First-principles data

formula, symmetry, theory, result, measured
ZnAs2, Pna2_1, r2SCAN, formation energy -0.22 eV/atom, ZnAs2 (P21/c): formation enthalpy = -73.61 kJ/mol (emf of a molten-salt cell)
BaSi4O9, C2, HSE06, bulk modulus 157 GPa, -